VCo2Pt2 in I4/mmm
functional: r²SCAN
remark: the magnetic order is undecided
largest atomic moment: 2.06 μB
magnetisation: 0.00 T
size of the spin polarisation at Fermi level: 0.0 %
lead of parallel spins over the best other order: -1.6 meV per magnetic atom

calcium lanthanum zirconium oxide (CaLa<sub>2</sub>ZrO<sub>6</sub>) in No. 73
functional: r²SCAN
density: 5.23 g/cm³
energy above competing phases: 78 meV/atom
cohesive energy: 6.85 eV/atom

Na2SrTiSe4 in Fddd
functional: PBE
density: 3.70 g/cm³
cohesive energy: 3.79 eV/atom

Ba3Tm4O9 in R3
functional: HSE06
volume: 16.2 Å³ per atom
expt.: volume = 16.51 Å³/atom (diffraction)

ZrCoSi in Pnma
functional: PBE
net magnetic moment: 0.00 μB per atom

Ti4Re3Cu in P4/mmm
functional: r²SCAN
formation energy: -0.38 eV per atom

calcium nickel oxide (Ca<sub>3</sub>NiO<sub>4</sub>) in No. 221
functional: PBE
formation energy: -2.28 eV per atom

UTiSi in P4/nmm
functional: r2SCAN+rVV10
density: 8.69 g/cm³
cohesive energy: 5.61 eV/atom
states at Fermi level: 1.47 per eV per atom